{"compound": "La2Cu2PbSn", "space_group": "P-6m2", "system": "biaxial ε∥ = +1.6%, (0001) plane", "method": "GGA-PBEsol", "atomic volume [Å³/atom]": 24.7}
{"compound": "Hf4AuCu2Ga", "space_group": "R-3m", "method": "r2SCAN+SOC", "atomic volume [Å³/atom]": 17.7}
{"compound": "NaBa2Sr2B3N6", "space_group": "Fmmm", "method": "GGA-PBEsol", "atomic volume [Å³/atom]": 16.0}
{"compound": "LaSbO4", "space_group": "I4_1/a", "method": "r²SCAN", "atomic volume [Å³/atom]": 14.3}
{"compound": "MoCo3SiGe3", "space_group": "P1", "system": "at 5 GPa", "method": "r²SCAN", "atomic volume [Å³/atom]": 12.5}
{"compound": "Pb4Rh2Au2CN", "space_group": "I4/mmm", "method": "MACE-MPA-0 (machine-learned potential)", "atomic volume [Å³/atom]": 21.2}
{"compound": "MnAu3Ga", "space_group": "P2_1/m", "system": "non-spin-polarized", "method": "GGA-PBEsol", "atomic volume [Å³/atom]": 15.4}
{"compound": "ZrNb2Mn", "space_group": "P4/mmm", "method": "r²SCAN", "atomic volume [Å³/atom]": 17.3}
{"compound": "LaYFe2CSi2", "space_group": "Cm", "system": "uniaxial strain ∥ [010]: -1.2%", "method": "SevenNet-0 (machine-learned potential)", "atomic volume [Å³/atom]": 16.5}
{"compound": "Hf2S", "space_group": "P6_3/mmc", "method": "SOGGA", "atomic volume [Å³/atom]": 18.6}
{"compound": "WPt5", "space_group": "P4/mmm", "system": "at 16 GPa", "method": "r²SCAN", "atomic volume [Å³/atom]": 14.6}
{"compound": "Au2CdTe2", "space_group": "P2_1/m", "method": "r²SCAN", "atomic volume [Å³/atom]": 24.6}
{"compound": "cinnabar (HgS)", "space_group": "P3221", "system": "at 2 GPa", "method": "r2SCAN+D3(BJ)", "atomic volume [Å³/atom]": 22.6, "experiment": "HgS (P3221) at ambient pressure: volume = 23.55 Å³/atom (diffraction)"}
{"compound": "SrH2F4", "space_group": "Fddd", "method": "GGA-PBEsol", "atomic volume [Å³/atom]": 12.3}
{"compound": "SrSc2HfO6", "space_group": "P4/mmm", "method": "GGA-PBEsol", "atomic volume [Å³/atom]": 12.4}
{"compound": "NaGaTe2", "space_group": "P-4m2", "system": "biaxial ε∥ = -1%, (001) plane", "method": "r²SCAN", "atomic volume [Å³/atom]": 33.7}
{"compound": "KCaSn2O6", "space_group": "Cmmm", "method": "GAM", "atomic volume [Å³/atom]": 13.8}
{"compound": "Pb2STe", "space_group": "P4/mmm", "method": "MACE-MPA-0 (machine-learned potential)", "atomic volume [Å³/atom]": 31.8}
{"compound": "α-Li3N", "method": "AM05", "atomic volume [Å³/atom]": 11.0, "experiment": "volume = 11.36 Å³/atom (diffraction)"}
{"compound": "NaPuCO5", "space_group": "P63/mmc", "system": "+1.2% biaxial strain in the (11-20) plane", "method": "GGA-PBEsol", "atomic volume [Å³/atom]": 12.9}
{"compound": "MgPtNiIn", "space_group": "F-43m", "system": "at 4 GPa", "method": "r²SCAN", "atomic volume [Å³/atom]": 15.2}
{"compound": "In4SnC2Te", "space_group": "P-6m2", "method": "TM", "atomic volume [Å³/atom]": 19.6}
{"compound": "FeSi-type MnSi", "method": "LDA", "remark": "doubtful", "atomic volume [Å³/atom]": 10.9, "experiment": "volume = 11.82 Å³/atom (diffraction)"}
{"compound": "La2CoNiC", "space_group": "P4/mmm", "method": "optB88-vdW", "atomic volume [Å³/atom]": 19.9}
{"compound": "BaPdS2", "space_group": "Cmcm", "system": "biaxial ε∥ = -2%, (001) plane", "method": "GGA-PBEsol", "atomic volume [Å³/atom]": 24.0}
{"compound": "CdSnSSe", "space_group": "Pmm2", "method": "rVV10", "atomic volume [Å³/atom]": 25.5}
{"compound": "HgTe", "space_group": "P6_3/mmc", "system": "at 1 GPa", "method": "vdW-DF2", "atomic volume [Å³/atom]": 39.1, "experiment": "HgTe (F-43m) at ambient pressure: volume = 33.50 Å³/atom (diffraction)"}
{"compound": "C8H7BrO2Ru", "space_group": "P-1", "system": "at 6 GPa", "method": "LDA", "atomic volume [Å³/atom]": 8.8, "experiment": "C8H7BrO2Ru (P-1) at ambient pressure: volume = 12.71 Å³/atom (298 K, diffraction)"}
{"compound": "CoNi4Cu3", "space_group": "P2/m", "method": "EAM (force field)", "atomic volume [Å³/atom]": 11.3}
{"compound": "C4H6N4O3S2", "space_group": "P-1", "method": "HSE06+D3", "atomic volume [Å³/atom]": 10.7, "experiment": "volume = 10.81 Å³/atom (100 K, diffraction)"}
{"compound": "CuNi4Al5", "space_group": "P3m1", "system": "at 2 GPa", "method": "r2SCAN+rVV10", "atomic volume [Å³/atom]": 12.4}
{"compound": "YCrNi4", "space_group": "F-43m", "method": "PET-OMat-S (machine-learned potential)", "atomic volume [Å³/atom]": 13.8}